| Formula | Symmetry | Case | Functional | Remark | Result | experiment |
|---|---|---|---|---|---|---|
| Nb16CuPt | #65 | - | hybrid DFT (HSE06) | - | DOS within ~0.4 eV of EF 0.786 states/eV per atom | - |
| MnAu2Ga(110) surface | #225 | 4.5 Å thin film | DFT (r2SCAN) | - | surface energy γ 0.82 J m⁻² | - |
| UPtSn | P-62m | (10-10) surface, 12.6 Å film | DFT (PBEsol) | - | DOS within ~0.2 eV of EF 2.321 states/eV per atom; degree of spin polarisation around EF 70.35 %; maximum site-projected spin moment 2.375 μB | - |
| Mn2ZrGe2(100) surface | #139 | 3.8 Å thin film | r2SCAN+rVV10 | - | total magnetic moment per atom 1.59 Bohr magnetons per atom | - |
| BiSb3S6 | #11 | antimony-site arsenic (AsSb) (site 1 of 3), x_As = 16.7% | hybrid DFT (HSE06) | - | cell parameter a 11.55 Å; lattice parameter b 3.815 Å; average of the 3 shortest interatomic distances from the doping site 2.367 Å; per-atom volume change ΔV/V0 -1.175 % | - |
| La2ScPd4Sb3 | #21 | lanthanum-site yttrium (YLa), 1 out of 6 | DFT (PBEsol) | - | substitutional energy 0.38 eV | - |
| AlB2N3 | P63mc | In substituting for Al, 25% In | hybrid DFT (HSE06) | doubtful | calculated max. energy gap near EF 0.849 eV | - |
| SnGeS3 | #14 | - | r2SCAN+rVV10 | - | cell parameter a 7.311 Å; lattice parameter b 10.12 Å; c lattice constant 6.854 Å | b = 10.22, c = 6.873 Å (on the paper's own axes) |
| Nb2In5 | - | (100)-oriented slab, roughly 10 angstroms thick | hybrid DFT (HSE06) | - | DOS within ~0.2 eV of EF 0.640 states/eV per atom | - |
| magnesium orthosilicate (Mg2SiO4) | #36 | magnesium-site lutetium (LuMg) (4-fold site), 1 out of 12 | hybrid DFT (HSE06) | - | calculated max. energy gap near EF 6.099 eV; calculated energy gap between occupied and unoccupied states 0.000 eV | undoped Mg2SiO4 (forsterite, Pnma): band gap 8.4 eV (single crystal) |
| ScHfCo2 | #123 | - | HISS | - | total magnetic moment per atom 0.26 Bohr magnetons per atom | - |
| Zr4N | #221 | neutral missing zirconium atom (VZr) (12-fold site), 40-site supercell, μ_N at the N-rich limit | DFT (r2SCAN) | doubtful | formation energy 1.29 eV | - |
| Sr4SbTe2Cl(100) surface | #139 | 6.5 Å thin film | DFT (r2SCAN) | - | surface energy γ 0.33 J m⁻² | - |
| copper metasilicate (CuSiO3) | #51 | copper-site molybdenum (MoCu), 1 out of 6 | rVV10 | not the ground state; doubtful: the moment doesn't fit the electron count, so bands are partly filled on this k-mesh | calculated max. energy gap near EF 0.694 eV; calculated energy gap between occupied and unoccupied states 0.000 eV | undoped CuSiO3 (dehydrated dioptase, R-3): band gap 3.52 eV (powder, 300 K, UV-VIS reflectance) |
| TaTi9Rh6 | #65 | near configuration | DFT (PBEsol) | doubtful | pair interaction energy (negative = attractive) -0.024 eV | - |
| Ti2Sn(001) surface | #139 | 9.0 Å thin film | DFT (r2SCAN) | - | calculated energy gap 0.00 eV | - |
| Hf2ZrNi(110) surface | #123 | 11.2 Å thin film | mBEEF | doubtful: it includes the strain energy of another functional's geometry | surface energy γ 1.63 J m⁻² | - |
| TaTi4Tl3 | #65 | - | DFT (PBEsol) | doubtful: the cell and its end members may not have kept one structure | mixing energy relative to Ti5Tl3 and Ta5Tl3 in the Cmmm structure -87.03 meV per atom | - |
| V4Cr2Mn3(0001) surface | #164 | 14.9 Å thin film | HSEsol | doubtful: it includes the strain energy of another functional's geometry | surface energy γ 3.92 J m⁻² | - |
| Mg5LaY2(100) surface | #139 | 7.9 Å thin film | HISS | - | calculated energy gap 0.00 eV | - |
| ScZn3GaO6 | #160 | neutral missing oxygen atom (VO) (site 1 of 6), cell size N_atoms = 33 | r2SCAN+rVV10 | - | calculated max. energy gap near EF 2.365 eV; calculated energy gap between occupied and unoccupied states 2.365 eV | - |
| Cu3In(100) surface | #139 | 3.8 Å thin film | DFT (PBEsol) | - | DOS within ~0.2 eV of EF 0.462 states/eV per atom | - |
| Fe5Co3Pd2 | P4/mmm | - | DFT (PBEsol) | - | DOS within ~0.2 eV of EF 0.842 states/eV per atom; degree of spin polarisation around EF -66.52 %; polycrystalline shear modulus in the Voigt-Reuss-Hill approximation 85.10 GPa; Hill-averaged Young's modulus 223.6 GPa; elastic constant C11 292.2 GPa; elastic constant C12 117.0 GPa | - |
| Ba4Pd4LiAg3Zn4 | #160 | - | DFT (PBEsol) | - | DOS within ~0.4 eV of EF 0.431 states/eV per atom; mixing energy relative to BaPdAgZn and BaPdLiZn in the R3m structure -5.955 meV per atom | - |
| RuPt | R-3m | (11-20) surface, 8.1 Å film | r2SCAN+rVV10 | - | work function 5.10 eV | - |
| HfZrTi2Se8 | C2/m | - | r2SCAN+D3(BJ) | - | cell parameter a 12.20 Å; lattice parameter b 7.322 Å; c lattice constant 8.797 Å; density ρ 5.845 g/cm3; average nearest-neighbor distance 2.587 Å; interaxial angle β in the conventional cell 133.9 degrees | - |
| Ti4P3 | #220 | - | DFT (r2SCAN) | - | cell parameter a 7.411 Å | a = 7.43 Å (diffraction) |
| SrZn2Sn2(100) surface | #11 | 9.4 Å thin film | r2SCAN+rVV10 | doubtful | DOS within ~0.2 eV of EF 0.245 states/eV per atom | - |
| Al3P2As | #156 | arsenic-site silicon (SiAs), 1 out of 4 | DFT (r2SCAN) | doubtful: the moment doesn't fit the electron count, so bands are partly filled on this k-mesh | net μ_spin per cell 0.557 μB; maximum site-projected spin moment 0.098 μB | - |
| BaNi3P2 | #12 | - | hybrid DFT (HSE06) | - | DOS within ~0.4 eV of EF 0.474 states/eV per atom | - |
| ZnAl4As4Se(11-20) surface | #160 | 8.0 Å thin film | vdW-DF3-opt2 | - | CBM depth below vacuum 4.26 eV | - |
| MnAl3(100) surface | #136 | 12.4 Å thin film | r2SCAN+rVV10 | - | total magnetic moment per atom 0.48 Bohr magnetons per atom | - |